{"compound": "MnCuGa", "space_group": "P63/mmc", "system": "+0.8% biaxial strain in the (11-20) plane", "method": "SevenNet-l3i5 (machine-learned potential)", "remark": "without LO-TO splitting", "ω_max(Γ) [cm^-1]": 238}
{"compound": "CsCl-type CoSi", "system": "under uniaxial strain of -0.5% in the [001] direction", "method": "PET-OMat-S (machine-learned potential)", "remark": "without LO-TO splitting", "ω_max(Γ) [cm^-1]": 267, "measured": "unstrained CoSi (B20 cubic, P213): highest zone-centre phonon = 423.4 cm⁻¹ (single crystal, 40 K, inelastic neutron scattering)"}
{"compound": "hexagonal BaZn2Al3", "space_group": "P6/mmm", "method": "PBEsol", "remark": "without LO-TO splitting", "ω_max(Γ) [cm^-1]": 311}
{"compound": "MgCa3O4", "space_group": "Pmmm", "method": "PBEsol", "remark": "without LO-TO splitting", "ω_max(Γ) [cm^-1]": 525}
{"compound": "orthorhombic ordered Hg0.75Zn0.25Se", "space_group": "Amm2", "system": "under an applied pressure of 2 GPa", "method": "Stillinger-Weber (force field)", "remark": "without LO-TO splitting", "ω_max(Γ) [cm^-1]": 309}
{"compound": "tetragonal ordered Ga0.8Al0.2N", "space_group": "I-4", "method": "r2SCAN", "remark": "without LO-TO splitting", "ω_max(Γ) [cm^-1]": 712}
{"compound": "orthorhombic Au6LiAg", "space_group": "Cmmm", "method": "MACE-MPA-0 (machine-learned potential)", "remark": "without LO-TO splitting", "ω_max(Γ) [cm^-1]": 245}
{"compound": "monoclinic SrCaBi4O8", "space_group": "Cm", "system": "under biaxial strain of +1.2% in the (100) plane", "method": "rVV10", "remark": "without LO-TO splitting", "ω_max(Γ) [cm^-1]": 633}
{"compound": "orthorhombic Na2VI3F", "space_group": "Immm", "method": "PBEsol", "remark": "without LO-TO splitting", "ω_max(Γ) [cm^-1]": 422}
{"compound": "AgGaGeSe4", "space_group": "I-4", "system": "+2.4% uniaxial strain along [100], other dimensions held", "method": "PBEsol", "remark": "without LO-TO splitting", "ω_max(Γ) [cm^-1]": 268}
{"compound": "HP1-SiS2", "space_group": "P2_1/c", "system": "under uniaxial strain of +0.8% in the [010] direction", "method": "rVV10", "remark": "without LO-TO splitting", "ω_max(Γ) [cm^-1]": 569, "measured": "unstrained SiS2 (bulk chain structure of edge-sharing tetrahedra, Ibam): highest zone-centre phonon = 630 cm⁻¹ (Raman)"}
{"compound": "tetragonal LaLuCu2O2Se2", "space_group": "P4mm", "method": "MACE-MPA-0+D3(BJ) (machine-learned potential)", "remark": "without LO-TO splitting", "ω_max(Γ) [cm^-1]": 452}
{"compound": "tetragonal WCo2Cu", "space_group": "I4/mmm", "method": "HSE06", "remark": "doubtful: a missing or small moment may come from starting with too little spin, or none; without LO-TO splitting", "ω_max(Γ) [cm^-1]": 276}
{"compound": "cubic TiFeIrZn", "space_group": "F-43m", "method": "LDA", "remark": "without LO-TO splitting", "ω_max(Γ) [cm^-1]": 253}
{"compound": "3R-CuInO2", "system": "+3.6% shear, axes [11-20] and [1-100]", "method": "PBEsol", "remark": "without LO-TO splitting", "ω_max(Γ) [cm^-1]": 656, "measured": "unstrained CuInO2 (3-layer polytype, R-3m): highest zone-centre phonon = 678 cm⁻¹ (powder, Raman)"}
{"compound": "orthorhombic MnAlF5", "space_group": "Immm", "method": "HSE06", "remark": "without LO-TO splitting", "ω_max(Γ) [cm^-1]": 655}
{"compound": "rhombohedral Ga5AlSb6", "space_group": "R3", "method": "MACE-MPA-0 (machine-learned potential)", "remark": "without LO-TO splitting", "ω_max(Γ) [cm^-1]": 282}
{"compound": "trigonal ordered CrS1.5Se0.5", "space_group": "P3m1", "system": "under an applied pressure of 6 GPa", "method": "r2SCAN+D3(BJ)", "remark": "without LO-TO splitting", "ω_max(Γ) [cm^-1]": 527}
{"compound": "chalcopyrite CuBSe2", "space_group": "I-42d", "system": "biaxially strained by +1.5% in the (001) plane, cell otherwise fixed", "method": "r2SCAN", "remark": "without LO-TO splitting", "ω_max(Γ) [cm^-1]": 561}
{"compound": "rhombohedral ZrNbMoP3", "space_group": "R3", "method": "r2SCAN", "remark": "without LO-TO splitting", "ω_max(Γ) [cm^-1]": 386}
{"compound": "alpha-MgH2", "space_group": "P42/mnm", "method": "PBEsol", "remark": "without LO-TO splitting", "ω_max(Γ) [cm^-1]": 1485}
{"compound": "rhombohedral CuPt", "space_group": "R-3m", "method": "r2SCAN", "remark": "without LO-TO splitting", "ω_max(Γ) [cm^-1]": 257}
{"compound": "rhombohedral Zr2GaC", "space_group": "R3m", "method": "HSE06", "remark": "without LO-TO splitting", "ω_max(Γ) [cm^-1]": 593}
{"compound": "monoclinic Sn2TiSe6", "space_group": "C2/m", "method": "rVV10", "remark": "without LO-TO splitting", "ω_max(Γ) [cm^-1]": 243}